Calculated properties

Ba$_2$Nb$_5$O$_9$ (P4/mmm, tetragonal) was studied in r2SCAN, where its lattice parameter a equals 4.179 Å, its unit-cell edge length c equals 12.24 Å, its theoretical density equals 6.857 g cm⁻³, its mean NN distance equals 2.163 Å, its shortest center-to-vertex distance in the Ba coordination polyhedron equals 2.853 Å and its longest Ba bond length in the first coordination shell equals 2.957 Å. In experiments on it, a = 4.17, c = 12.228 Å (diffraction).
ZrGa2-type TiAl$_2$ was studied in PBEsol, where its lattice parameter a equals 3.904 Å, its b-axis lattice constant equals 12.06 Å, its unit-cell edge length c equals 3.973 Å, its theoretical density equals 3.616 g cm⁻³ and its mean NN distance equals 2.713 Å. In the lab, TiAl2 (Cmmm) shows a = 3.959, b = 12.094, c = 4.032 Å (diffraction, on the paper's own axes). In the lab, TiAl2 (I41/amd) shows a density of 3.512 g/cm³ (X-ray density).
Ga₂PtNiN (P4/mmm, tetragonal) (under 10 GPa) was studied in r2SCAN, where its lattice parameter a equals 4.032 Å, its unit-cell edge length c equals 3.687 Å, its theoretical density equals 11.28 g cm⁻³, its mean NN distance equals 2.090 Å and its mean Ga-site bond distance (CN = 2) equals 2.016 Å.
Within r2SCAN, TeSeO$_4$ (Ima2, orthorhombic) ((100) in-plane biaxial strain of -4.5%) is found to have a lattice parameter a of 6.779 Å, a b-axis lattice constant of 11.98 Å, a unit-cell edge length c of 4.231 Å, a theoretical density of 5.228 g cm⁻³, a mean NN distance of 1.778 Å and a shortest center-to-vertex distance in the Te coordination polyhedron of 1.912 Å. In the lab, unstrained TeSeO4 (Cc) shows a density of 4.927 g/cm³ (X-ray diffraction).
Within PBEsol, TiTe3 (P4/mmm) is found to have a lattice parameter a of 4.259 Å, a unit-cell edge length c of 6.053 Å, a theoretical density of 6.514 g cm⁻³, a mean NN distance of 3.011 Å, a shortest center-to-vertex distance in the Te coordination polyhedron of 3.011 Å and a longest Te bond length in the first coordination shell of 3.026 Å.
MnFe$_3$Co$_3$Pt (Pmm2, orthorhombic) ((010) in-plane biaxial strain of +1.6%) was studied in r2SCAN, where its lattice parameter a equals 2.902 Å, its b-axis lattice constant equals 4.124 Å, its unit-cell edge length c equals 8.390 Å, its theoretical density equals 9.829 g cm⁻³, its mean NN distance equals 2.486 Å and its shortest center-to-vertex distance in the Co coordination polyhedron equals 2.397 Å.
Within r2SCAN, Ti$_2$AlC MAX phase (P6$_3$/mmc, hexagonal) (+1% uniaxial strain parallel to [0001]) is found to have a lattice parameter a of 3.050 Å, a unit-cell edge length c of 13.85 Å, a theoretical density of 4.009 g cm⁻³, a mean NN distance of 2.304 Å, a shortest center-to-vertex distance in the Al coordination polyhedron of 2.907 Å and a longest Al bond length in the first coordination shell of 3.050 Å. In the lab, unstrained Ti2AlC (Cr2AlC type, P63/mmc) shows a = 3.04 Å. In the lab, unstrained Ti2AlC (P63/mmc) shows a density of 4.11 g/cm³ (theoretical density from lattice parameters).
Ti$_2$Fe$_2$RhPtAl$_2$ (P-4m2, tetragonal) was studied in PBEsol (remark: doubtful), where its lattice parameter a equals 4.206 Å, its unit-cell edge length c equals 5.945 Å, its theoretical density equals 8.832 g cm⁻³ and its mean NN distance equals 2.566 Å.
Mg5Sc3 (I4/mmm) was studied in r2SCAN, where its lattice parameter a equals 5.062 Å, its unit-cell edge length c equals 14.32 Å, its theoretical density equals 2.320 g cm⁻³ and its mean NN distance equals 3.087 Å.
Within r²SCAN+D3(BJ), SbPOCl$_8$ (Pnma, orthorhombic) is found to have a lattice parameter a of 16.29 Å, a b-axis lattice constant of 7.982 Å, a unit-cell edge length c of 8.843 Å, a theoretical density of 2.612 g cm⁻³, a mean NN distance of 2.077 Å and a shortest center-to-vertex distance in the Sb coordination polyhedron of 2.172 Å. Measurements on it find a = 16.42, b = 8.06, c = 8.93 Å (diffraction, on the paper's own axes).
Within HSE06, SnSiO$_4$ (P6$_3$, hexagonal) is found to have a lattice parameter a of 5.379 Å, a unit-cell edge length c of 9.360 Å, a theoretical density of 2.985 g cm⁻³ and a mean NN distance of 1.663 Å.
C4Se6 (P21/c) (at 2 GPa) was studied in rVV10, where its lattice parameter a equals 6.015 Å, its b-axis lattice constant equals 6.736 Å, its unit-cell edge length c equals 10.46 Å, its theoretical density equals 4.260 g cm⁻³, its mean NN distance equals 1.760 Å and its shortest center-to-vertex distance in the C coordination polyhedron equals 1.357 Å.
Hf$_4$TiS$_5$Se$_5$ (P3m1, trigonal) ((0001) in-plane biaxial strain of +1%) was studied in r²SCAN+D3(BJ), where its lattice parameter a equals 3.690 Å, its unit-cell edge length c equals 29.91 Å, its theoretical density equals 6.200 g cm⁻³, its mean NN distance equals 2.577 Å, its shortest center-to-vertex distance in the Se coordination polyhedron equals 2.611 Å and its longest Se bond length in the first coordination shell equals 2.667 Å.
Within HSE06+D3, C$_2$H$_8$NO$_2$P (P2$_1$/c, monoclinic) is found to have a lattice parameter a of 5.845 Å, a b-axis lattice constant of 6.144 Å, a unit-cell edge length c of 13.07 Å, a theoretical density of 1.564 g cm⁻³, a mean NN distance of 1.167 Å and a β (conventional cell) of 99.32 degrees.
PdAu$_2$Zn$_5$ (I4/mmm, tetragonal) was studied in r2SCAN, where its lattice parameter a equals 4.213 Å, its unit-cell edge length c equals 13.38 Å, its theoretical density equals 11.56 g cm⁻³, its mean NN distance equals 2.660 Å, its shortest center-to-vertex distance in the Zn coordination polyhedron equals 2.650 Å and its longest Zn bond length in the first coordination shell equals 2.979 Å.